Compound & Symmetry & System & Theory & Remark & Result & expt. \\
\hline
B3 BeS & - & - & DFT-PBEsol & - & Poisson's ratio from the Hill-averaged bulk and shear moduli 0.223; longitudinal sound velocity v$_l$ (polycrystalline) 8.778 km s⁻¹; transverse acoustic velocity v$_T$ in polycrystalline form 5.241 km s⁻¹; elastic-constant Debye temperature T$_D$ 714.0 K & - \\
TiNbN & P3m1 & - & DFT-PBEsol & - & direction-averaged ρλ 29.57 10⁻¹⁶ Ω m²; in-plane ρλ product 32.98 10⁻¹⁶ Ω m²; c-axis resistivity scaling figure of merit (ρ$_{0λ}$) 24.51 10⁻¹⁶ Ω m²; Poisson's ratio from the Hill-averaged bulk and shear moduli 0.290; longitudinal sound velocity v$_l$ (polycrystalline) 7.493 km s⁻¹; transverse acoustic velocity v$_T$ in polycrystalline form 4.075 km s⁻¹ & - \\
InAuPtSn & P3m1 & - & PET-MAD-S 1.6 (machine-learned potential) & without LO-TO splitting & highest-frequency Γ mode without LO–TO splitting 168 cm^-1 & - \\
In$_2$AlP$_2$As & I$\bar{4}$m2 & fixed In$_2$GaP$_2$As cell & DFT-HSE06 & - & calculated direct gap E$_g$,dir 1.737 eV & - \\
KYS$_2$ & R$\bar{3}$m & - & DFT-PBEsol & - & B$_0$ 47 GPa & - \\
CaPd2Ge2 & I4/mmm & - & DFT-PBEsol & - & elastic stiffness coefficient c$_{33}$ 152.7 GPa; elastic stiffness coefficient c$_{44}$ 34.44 GPa; Poisson's ratio from the Hill-averaged bulk and shear moduli 0.363; longitudinal sound velocity v$_l$ (polycrystalline) 4.390 km s⁻¹; transverse acoustic velocity v$_T$ in polycrystalline form 2.033 km s⁻¹; elastic-constant Debye temperature T$_D$ 258.3 K & Debye temperature 259 K (ThCr2Si2-type tetragonal, single crystal, calorimetric, low-temperature heat capacity) \\
WMoNSi & Pmm2 & - & DFT-PBEsol & - & V/N 13 Å³ per atom & - \\
CsCl-type NiAl & - & - & DFT-r2SCAN & - & density of states within about 0.2 eV of the Fermi energy 0.401 states/eV per atom; average Fermi velocity 7.414 10⁵ m/s & - \\